formula, symmetry, system, theory, remark, result, expt.
La3YSb4, Cmmm, -, BLYP, -, theoretical band gap 0.00 eV, -
CsRbCd2P2(11-20), P-3m1, 6.6 Å film, HSE06, -, theoretical smallest direct gap 1.322 eV, -
ε-ditungsten carbide, -, "Pb_W defect, 1 in 18", HSE06, -, density of states within about 0.4 eV of the Fermi level 0.388 states/eV per atom, -
C14 TaCo2, -, "Zr_Co defect (site 1 of 2), 1 in 24", HSE06, doubtful: it includes the strain energy of another functional's geometry, substitution energy 0.12 eV, -
Mg4Sc3Ag, P4/mmm, "(110) surface, 7.4 Å film", r2SCAN+SOC, -, density of states within about 0.2 eV of the Fermi level 1.074 states/eV per atom, -
Co3Cu, P4/mmm, -, PBEsol, -, lattice constant a 2.466 Å; lattice constant c 7.018 Å; density 9.356 g/cm³; mean distance to the nearest neighbour 2.440 Å; shortest distance between two atoms 2.432 Å, -
Ca4SnP(101), P4/mmm, 8.2 Å film, PET-OMat-S (machine-learned potential), -, surface energy 0.40 J/m², -
TaOCl2Br, C2/m, "Se substituting for Cl (2-fold site), 1 in 12", r2SCAN+D3(BJ), -, lattice constant a 13.13 Å; lattice constant b 3.798 Å; lattice constant c 11.41 Å; mean distance from the doped site to its 2 nearest neighbours 2.684 Å; change in volume per atom 0.665 %, -
Y2C, Fd-3m, -, r2SCAN, -, volume 23.1 Å³ per atom, Y2C (R-3m): volume = 22.71 Å³/atom (diffraction)
Fe3Pt4Ni, Pmma, "Mn_Fe defect (site 2 of 3), 1 in 12", r2SCAN+rVV10, doubtful: it includes the strain energy of another functional's geometry, substitution energy -0.54 eV, -
MgNi6In5, C2/m, -, r2SCAN, -, theoretical band gap 0.00 eV, -
TlSbSe2, P1, "As_Se defect (site 2 of 4), 1 in 24", HSE06, -, substitution energy 1.59 eV, -
MgTl2SiTe4, I-42m, -, TASK, -, mean electron effective mass 0.47 electron masses, -
wurtzite cadmium oxide(10-10), -, 12.6 Å film, SevenNet-l3i5 (machine-learned potential), -, surface energy 0.68 J/m², "CdO (Fm-3m): mean surface energy = 0.5 J/m² (rough surface enthalpy from heat of dissolution of powder, heat of solution calorimetry)"
BaPt2CuGa4, R-3m, -, PET-OMAD-S (machine-learned potential), -, lowest optical phonon at the zone centre (negative if imaginary) 41.59 cm⁻¹, -
V2MnPd6(100), C2/m, 8.1 Å film, r2SCAN, -, work function 4.02 eV, -
Zr2Pd9Ge, P4/mmm, -, HSE06, -, density of states within about 0.4 eV of the Fermi level 0.164 states/eV per atom, -
LaAuN, P4/nmm, -, HSE06, doubtful: it includes the strain energy of another functional's geometry, formation energy -0.93 eV per atom, -
La4RuAu(110), C2/c, 13.9 Å film, r2SCAN, -, density of states within about 0.2 eV of the Fermi level 0.979 states/eV per atom, -
MnGa2SbO8, Cmmm, "neutral Ga vacancy, 24-atom cell", PBEsol, -, density of states within about 0.4 eV of the Fermi level 0.480 states/eV per atom; spin polarisation near the Fermi level 32.87 %; net spin moment of the cell 1.454 μB; largest spin moment on one atom 1.075 μB, -
TaW3GeSi7, P4mm, "Nb substituting for W (next to 10 Si), 16.7% Nb", r2SCAN, -, lattice constant a 4.593 Å; lattice constant c 7.974 Å; mean distance from the doped site to its 10 nearest neighbours 2.676 Å; change in volume per atom 1.108 %, -
Fe4Ni, R-3m, "(0001) surface, 10.0 Å film", PBEsol, doubtful, surface energy 2.94 J/m², -
Sc3SbSe2, C2/c, -, MACE-MPA-0 (machine-learned potential), -, bulk modulus 67 GPa, -
Pb5S3Se2(110), C2/m, 8.0 Å film, EV93, -, ionization potential 4.27 eV, -
MgY2HfO6(010), P21/c, 5.7 Å film, r2SCAN, -, theoretical smallest direct gap 3.631 eV, -
KScO2(11-20), P63/mmc, 4.8 Å film, r2SCAN+D3(BJ), -, surface energy 1.47 J/m², -
Cu2Al, Cmcm, -, PBEsol, -, density of states within about 0.2 eV of the Fermi level 0.287 states/eV per atom, -
VCoSi, P-62m, -, PBEsol, -, density of states within about 0.4 eV of the Fermi level 1.089 states/eV per atom; spin polarisation near the Fermi level 0.44 %; largest spin moment on one atom 0.053 μB, -
stannite copper zinc germanium selenide, I-42m, "Re_Cu defect, 1 in 8", HSE06, doubtful, net spin moment of the cell 0.250 μB; largest spin moment on one atom 0.019 μB, -
Sc3Ir2Zn, P4/mmm, "(101) surface, 6.1 Å film", PBEsol, doubtful, density of states within about 0.2 eV of the Fermi level 1.025 states/eV per atom, -
WC-type tantalum nitride(11-20), -, 5.9 Å film, PBEsol, -, surface energy 3.38 J/m², -
Mg3Bi2 (magnesium bismuthide), R-3c, "(0001)-oriented surface, 8.6 Å film", MS-PBEl, doubtful: it includes the strain energy of another functional's geometry, surface energy 0.38 J/m², -